Computed values

Compound & Symmetry & System & Method & Result & measured \\
\hline
Pd2Si & P-62m & at 7.5 GPa & r²SCAN & lowest ω$_{opt}$(Γ) (< 0 if imaginary) 51.02 1/cm & - \\
PbC$_{11}$ (lead carbide) & P$\bar{6}$m2 & - & GFN1-xTB (tight binding) & lowest ω$_{opt}$(Γ) (< 0 if imaginary) -1084 1/cm & - \\
fluorite-type lutetium dihydride & - & biaxial ε$_{∥}$ = -0.5%, (111) plane & CHGNet 0.3.0 (machine-learned potential) & lowest ω$_{opt}$(Γ) (< 0 if imaginary) 448.4 1/cm & - \\
tungsten monophosphide & P$\bar{6}$m2 & with the lattice vectors of NbP & PW91 & lowest ω$_{opt}$(Γ) (< 0 if imaginary) 309.7 1/cm & - \\
Ca$_{2}$BiCl (calcium bismuth chloride) & P3m1 & - & GGA-PBEsol & lowest ω$_{opt}$(Γ) (< 0 if imaginary) 68.29 1/cm & - \\
SnZn$_{2}$Se$_{3}$ (tin zinc selenide) & Immm & - & MACE-MPA-0 (machine-learned potential) & lowest ω$_{opt}$(Γ) (< 0 if imaginary) -82.81 1/cm & - \\
TiCr$_{3}$O$_{6}$ (titanium chromium oxide) & R3 & - & PET-OMat-S (machine-learned potential) & lowest ω$_{opt}$(Γ) (< 0 if imaginary) 153.6 1/cm & - \\
lead zirconate titanate 50/50 & P4mm & - & GGA-PBEsol & lowest ω$_{opt}$(Γ) (< 0 if imaginary) 40.79 1/cm; mean electronic dielectric constant ε$_{∞}$ 6.542; static refractive index n(0) averaged over directions 2.558; refractive index difference n$_{e}$ − n$_{o}$ -0.085 & PbZr0.5Ti0.5O3 (alloy, P4mm): refractive index = 2.54 (film, ellipsometry at 633 nm); PbZr0.5Ti0.5O3 (perovskite, P4mm): electronic permittivity = 5.64 (film, spectroscopic ellipsometry) \\
2H-aluminum monophosphide & - & biaxial ε$_{∥}$ = -1%, (0001) plane & MACE-MPA-0 (machine-learned potential) & lowest ω$_{opt}$(Γ) (< 0 if imaginary) 107.8 1/cm & - \\
stannite-type copper cadmium tin selenide & - & - & r²SCAN & lowest ω$_{opt}$(Γ) (< 0 if imaginary) 47.89 1/cm & - \\
LuInGa$_{2}$O$_{6}$ (lutetium indium gallium oxide) & P$\bar{3}$m1 & with the lattice vectors of ScInGa$_{2}$O$_{6}$ & SevenNet-l3i5 (machine-learned potential) & lowest ω$_{opt}$(Γ) (< 0 if imaginary) 76.39 1/cm & - \\
cubic lead zirconium oxide & Pm$\bar{3}$m & - & GGA-PBE & lowest ω$_{opt}$(Γ) (< 0 if imaginary) -124.9 1/cm & - \\
GeAsSe & - & two-dimensional (2D) nanosheet & r²SCAN & lowest ω$_{opt}$(Γ) (< 0 if imaginary) 34.78 1/cm & - \\
CaMgSi & Pnma & +2.4% uniaxial strain along [001] & GGA-PBE & lowest ω$_{opt}$(Γ) (< 0 if imaginary) 120.6 1/cm & - \\
indium(II) telluride & R3m & - & PBE+D3 & lowest ω$_{opt}$(Γ) (< 0 if imaginary) 35.88 1/cm & - \\
cubic strontium hafnium oxide & - & - & GGA-PBEsol & lowest ω$_{opt}$(Γ) (< 0 if imaginary) -47.44 1/cm & - \\